1. TiAg5 intermetallic (P4/mmm, #123): mBEEF mean atomic volume 17.2 Å³/atom
2. thortveitite-type Sc2Ge2O7: DFT (r2SCAN) mean atomic volume 12.5 Å³/atom
3. Heusler VNi2Ga: DFT (r2SCAN) mean atomic volume 11.8 Å³/atom; vs expt.: volume = 12.23 Å³/atom (diffraction)
4. cesium indium fluoride CsInF3 (R-3, #148): SevenNet-l3i5 (machine-learned potential) mean atomic volume 21.7 Å³/atom
5. Hf2CrIr intermetallic (P4/mmm, #123): optPBE-vdW mean atomic volume 17.1 Å³/atom
6. Mo2C (I4/mcm): DFT (r2SCAN) mean atomic volume 11.7 Å³/atom
7. As3PSe6 (Cm, #8): r2SCAN+D3(BJ) mean atomic volume 23.8 Å³/atom
8. Cs2GeSeTe (P21/m): DFT (PBEsol) mean atomic volume 41.8 Å³/atom
9. nickel bismuth oxide NiBiO4 (I41md, #109): MACE-MPA-0 (machine-learned potential) mean atomic volume 12.4 Å³/atom
10. barium strontium zinc fluoride Ba3SrZn3F14 (P31m, #157): DFT (r2SCAN) mean atomic volume 14.9 Å³/atom
11. Ga6As5N (P31m, #157): PET-MAD-S 1.6 (machine-learned potential) mean atomic volume 20.4 Å³/atom
12. La2Pd2SiGe3 (Amm2): DFT (r2SCAN) mean atomic volume 20.8 Å³/atom
13. Ag5Te2Se (C2/c, #15): DFT (PBEsol) mean atomic volume 24.6 Å³/atom
14. ordered Ta0.125Nb0.875N (P-6m2, #187): DFT (r2SCAN) mean atomic volume 10.6 Å³/atom
15. sodium cobalt oxide Na3CoO2 (P42/mnm, #136): SevenNet-0 (machine-learned potential) mean atomic volume 17.4 Å³/atom
16. Si3C2 (Imm2): PET-OMat-S (machine-learned potential) mean atomic volume 12.0 Å³/atom
17. ordered PbSn2Te0.5S0.5Se2 (Cmmm, #65): MACE-MPA-0 (machine-learned potential) mean atomic volume 29.1 Å³/atom
18. molybdenum rhenium sulfide MoReS4 (Pm, #6): r2SCAN+D3(BJ)-ATM mean atomic volume 18.1 Å³/atom
19. Tl2HgSe2 (Pbam): DFT (r2SCAN) mean atomic volume 31.4 Å³/atom
20. hafnium zirconium aluminum nitride HfZr2AlN (Cmcm, #63): hybrid DFT (HSE06) mean atomic volume 17.1 Å³/atom
21. Y2FeCo3 intermetallic (P63/mmc, #194): SevenNet-l3i5 (machine-learned potential) mean atomic volume 15.8 Å³/atom
22. lanthanum silver gold silicide La4AgAuSi4 (Cm, #8): PET-OMAD-S (machine-learned potential) mean atomic volume 23.0 Å³/atom
23. HfTi3Cr2Si4 (Amm2): DFT (PBEsol) mean atomic volume 14.3 Å³/atom
24. In2Ga2Al2P3Sb2As (P1, #1): DFT (PBEsol) mean atomic volume 25.0 Å³/atom